DFT results

CdHgTe2 in P-4m2 (3 + 3 superlattice) was studied in r2SCAN, where its orientation-averaged phonon thermal conductivity at 300 K equals 1.055 W/m-K, its κ_L perpendicular to c at 300 K equals 1.121 W/m-K and its direction-averaged lattice contribution to the thermal conductivity at 300 K with every element isotopically pure equals 1.059 W/m-K.

Within PET-OMat-S (machine-learned potential), Hf1 O8 Si2 Zr1 in I-4, No. 82 is found to have an orientation-averaged phonon thermal conductivity at 300 K of 10.94 W/m-K, a κ_L perpendicular to c at 300 K of 12.99 W/m-K, a lattice contribution to the c-axis thermal conductivity at 300 K of 6.834 W/m-K and a direction-averaged lattice contribution to the thermal conductivity at 300 K with every element isotopically pure of 11.04 W/m-K.

Within PET-MAD-S 1.6+D3(BJ) (machine-learned potential), GaAlN2 in P-4m2 is found to have an orientation-averaged phonon thermal conductivity at 300 K of 115.9 W/m-K, a κ_L perpendicular to c at 300 K of 131.9 W/m-K, a lattice contribution to the c-axis thermal conductivity at 300 K of 83.75 W/m-K and a direction-averaged lattice contribution to the thermal conductivity at 300 K with every element isotopically pure of 125.9 W/m-K.

Experimentally, unstrained ZrSiO4 (zircon, I41/amd) has a thermal conductivity of 0.05 W/(cm K) (ceramic), a thermal conductivity of 0.0401 W/(cm K) (single crystal, in the basal plane, 318.7 K, natural crystal with some impurity) and a thermal conductivity of 4.8 W/(m K) (along c, 298 K). ZrSiO4 in I41/amd (-1% biaxial strain in the (110) plane) was studied in PET-OMat-S+D3(BJ) (machine-learned potential), where its orientation-averaged phonon thermal conductivity at 300 K equals 20.50 W/m-K, its κ_L perpendicular to c at 300 K equals 18.85 W/m-K, its lattice contribution to the c-axis thermal conductivity at 300 K equals 23.81 W/m-K and its direction-averaged lattice contribution to the thermal conductivity at 300 K with every element isotopically pure equals 20.93 W/m-K.

Ge3 Si1 in P-4m2, No. 115 was studied in PBEsol (remark: doubtful), where its orientation-averaged phonon thermal conductivity at 300 K equals 41.94 W/m-K, its κ_L perpendicular to c at 300 K equals 44.90 W/m-K, its lattice contribution to the c-axis thermal conductivity at 300 K equals 36.02 W/m-K and its direction-averaged lattice contribution to the thermal conductivity at 300 K with every element isotopically pure equals 47.40 W/m-K.

gamma-Mg2GeO4 (+2.4% uniaxial strain along [001]) was studied in PET-OMAD-S (machine-learned potential), where its orientation-averaged phonon thermal conductivity at 300 K equals 26.96 W/m-K, its κ_L perpendicular to c at 300 K equals 27.91 W/m-K, its lattice contribution to the c-axis thermal conductivity at 300 K equals 25.05 W/m-K and its direction-averaged lattice contribution to the thermal conductivity at 300 K with every element isotopically pure equals 28.02 W/m-K.

Mg1 O4 Zn3 in P-43m, No. 215 (at 4 GPa) was studied in r2SCAN, where its orientation-averaged phonon thermal conductivity at 300 K equals 32.22 W/m-K and its direction-averaged lattice contribution to the thermal conductivity at 300 K with every element isotopically pure equals 35.47 W/m-K.

Within r2SCAN, As1 B2 P1 in P3m1, No. 156 (2 + 2 superlattice) is found to have an orientation-averaged phonon thermal conductivity at 300 K of 314.8 W/m-K, a κ_L perpendicular to c at 300 K of 405.1 W/m-K, a lattice contribution to the c-axis thermal conductivity at 300 K of 134.2 W/m-K and a direction-averaged lattice contribution to the thermal conductivity at 300 K with every element isotopically pure of 336.8 W/m-K.

As measured, ZnSiAs2 (I-42d) at ambient pressure has a thermal conductivity of 14 W/(m K) (298 K), a thermal conductivity of 14 W/(m K) (300 K) and a thermal conductivity of 14 W/(m K) (300 K). Within PET-MAD-S 1.6 (machine-learned potential), chalcopyrite ZnSiAs2 (at 1.5 GPa) is found to have an orientation-averaged phonon thermal conductivity at 300 K of 26.44 W/m-K, a κ_L perpendicular to c at 300 K of 27.07 W/m-K, a lattice contribution to the c-axis thermal conductivity at 300 K of 25.19 W/m-K and a direction-averaged lattice contribution to the thermal conductivity at 300 K with every element isotopically pure of 27.61 W/m-K.

Ga1 In1 P2 in P3m1, No. 156 (at 1 GPa) was studied in PET-OMat-S+D3(BJ) (machine-learned potential), where its orientation-averaged phonon thermal conductivity at 300 K equals 38.03 W/m-K, its κ_L perpendicular to c at 300 K equals 40.10 W/m-K, its lattice contribution to the c-axis thermal conductivity at 300 K equals 33.88 W/m-K and its direction-averaged lattice contribution to the thermal conductivity at 300 K with every element isotopically pure equals 39.17 W/m-K.

Within PET-OMat-S (machine-learned potential), Cd1 Hg1 S2 in P3m1, No. 156 (+2.4% biaxial strain in the (0001) plane) is found to have an orientation-averaged phonon thermal conductivity at 300 K of 2.107 W/m-K, a κ_L perpendicular to c at 300 K of 2.326 W/m-K, a lattice contribution to the c-axis thermal conductivity at 300 K of 1.669 W/m-K and a direction-averaged lattice contribution to the thermal conductivity at 300 K with every element isotopically pure of 2.129 W/m-K.

Al5 As4 Sb1 in I-4, No. 82 (-1.6% uniaxial strain along [001]) was studied in PET-MAD-S 1.6 (machine-learned potential), where its orientation-averaged phonon thermal conductivity at 300 K equals 40.46 W/m-K, its κ_L perpendicular to c at 300 K equals 41.32 W/m-K, its lattice contribution to the c-axis thermal conductivity at 300 K equals 38.74 W/m-K and its direction-averaged lattice contribution to the thermal conductivity at 300 K with every element isotopically pure equals 40.94 W/m-K.

Experiment gives SnS2 (P-3m1) a thermal conductivity of 3.45 W/(m K) (nanostructure, 16 nm, in the basal plane, 295 K, microfabricated thermoelectric measurement platform). Within PET-OMAD-S+D3(BJ) (machine-learned potential), 4H-SnS2 (at 4 GPa) is found to have an orientation-averaged phonon thermal conductivity at 300 K of 12.42 W/m-K, a κ_L perpendicular to c at 300 K of 15.92 W/m-K, a lattice contribution to the c-axis thermal conductivity at 300 K of 5.413 W/m-K and a direction-averaged lattice contribution to the thermal conductivity at 300 K with every element isotopically pure of 12.96 W/m-K.

Experimentally, In0.5Ga0.5As (alloy, F-43m) has a thermal conductivity of 0.05 W/(cm K) (polycrystal, lattice part, minimum of the alloy series). InGaAs2 in P3m1 was studied in PET-OMAD-S (machine-learned potential), where its orientation-averaged phonon thermal conductivity at 300 K equals 13.57 W/m-K, its κ_L perpendicular to c at 300 K equals 13.98 W/m-K, its lattice contribution to the c-axis thermal conductivity at 300 K equals 12.74 W/m-K and its direction-averaged lattice contribution to the thermal conductivity at 300 K with every element isotopically pure equals 13.65 W/m-K.

Within r2SCAN, Ca1 O1 Te1 Zn1 in P6_3mc, No. 186 is found to have an orientation-averaged phonon thermal conductivity at 300 K of 4.263 W/m-K, a κ_L perpendicular to c at 300 K of 5.018 W/m-K, a lattice contribution to the c-axis thermal conductivity at 300 K of 2.753 W/m-K and a direction-averaged lattice contribution to the thermal conductivity at 300 K with every element isotopically pure of 4.343 W/m-K.

In experiments on GaN (wurtzite, P63mc), the thermal conductivity is 2 W/(cm K). Within PBEsol, zinc-blende GaN in F-43m, No. 216 is found to have an orientation-averaged phonon thermal conductivity at 300 K of 201.3 W/m-K and a direction-averaged lattice contribution to the thermal conductivity at 300 K with every element isotopically pure of 278.8 W/m-K.

Within PET-OMat-S (machine-learned potential), alpha-AgAlO2 is found to have an orientation-averaged phonon thermal conductivity at 300 K of 34.90 W/m-K, a κ_L perpendicular to c at 300 K of 36.38 W/m-K, a lattice contribution to the c-axis thermal conductivity at 300 K of 31.93 W/m-K and a direction-averaged lattice contribution to the thermal conductivity at 300 K with every element isotopically pure of 35.35 W/m-K.

Mg3 O5 Zn2 in R-3m, No. 166 was studied in r2SCAN, where its orientation-averaged phonon thermal conductivity at 300 K equals 10.87 W/m-K, its κ_L perpendicular to c at 300 K equals 12.75 W/m-K, its lattice contribution to the c-axis thermal conductivity at 300 K equals 7.102 W/m-K and its direction-averaged lattice contribution to the thermal conductivity at 300 K with every element isotopically pure equals 11.20 W/m-K.

Mg2 O3 Zn1 in P4/nmm, No. 129 was studied in PET-OMat-S (machine-learned potential), where its orientation-averaged phonon thermal conductivity at 300 K equals 9.260 W/m-K, its κ_L perpendicular to c at 300 K equals 9.826 W/m-K, its lattice contribution to the c-axis thermal conductivity at 300 K equals 8.128 W/m-K and its direction-averaged lattice contribution to the thermal conductivity at 300 K with every element isotopically pure equals 9.457 W/m-K.

Within PET-OMat-S (machine-learned potential), Mg1 S2 Se1 Zn2 in P3m1, No. 156 (-0.5% biaxial strain in the (0001) plane) is found to have an orientation-averaged phonon thermal conductivity at 300 K of 12.24 W/m-K, a κ_L perpendicular to c at 300 K of 13.66 W/m-K, a lattice contribution to the c-axis thermal conductivity at 300 K of 9.421 W/m-K and a direction-averaged lattice contribution to the thermal conductivity at 300 K with every element isotopically pure of 12.82 W/m-K.

In the lab, unstrained SrCl2 (Fm-3m) shows a thermal conductivity of 2.3 W/(m K) (300 K) and a thermal conductivity of 2.2074 W/(m K) (ceramic, 299.01 K, hot pressed with 3 vol% TiO2, corrected for TiO2 and radiation, radial heat flow). Within PET-OMat-S+D3(BJ) (machine-learned potential), fluorite-type SrCl2 (-2.4% biaxial strain in the (111) plane) is found to have an orientation-averaged phonon thermal conductivity at 300 K of 2.770 W/m-K, a κ_L perpendicular to c at 300 K of 2.832 W/m-K, a lattice contribution to the c-axis thermal conductivity at 300 K of 2.645 W/m-K and a direction-averaged lattice contribution to the thermal conductivity at 300 K with every element isotopically pure of 2.787 W/m-K.

Mg1 O2 Zn1 in P-3m1, No. 164 was studied in r2SCAN, where its orientation-averaged phonon thermal conductivity at 300 K equals 7.217 W/m-K, its κ_L perpendicular to c at 300 K equals 8.637 W/m-K, its lattice contribution to the c-axis thermal conductivity at 300 K equals 4.377 W/m-K and its direction-averaged lattice contribution to the thermal conductivity at 300 K with every element isotopically pure equals 7.381 W/m-K.

Within PET-OMAD-S (machine-learned potential), Al2 In1 N1 P2 in I-4m2, No. 119 (+0.75% shear strain between [100] and [001]) is found to have an orientation-averaged phonon thermal conductivity at 300 K of 12.41 W/m-K, a κ_L perpendicular to c at 300 K of 15.60 W/m-K and a direction-averaged lattice contribution to the thermal conductivity at 300 K with every element isotopically pure of 12.43 W/m-K.

Cl1 La1 Te1 in Pnma, No. 62 was studied in PET-MAD-S 1.6+D3(BJ) (machine-learned potential), where its orientation-averaged phonon thermal conductivity at 300 K equals 2.648 W/m-K and its direction-averaged lattice contribution to the thermal conductivity at 300 K with every element isotopically pure equals 2.671 W/m-K.